DFT results

KBiS<sub>2</sub> (potassium bismuth sulfide) (R3m)
functional: optB88-vdW
volume per atom: 28.0 Å^3/atom
experiment: KBiS2 (R-3m): volume 27.18 Å³/atom (293 K, diffraction)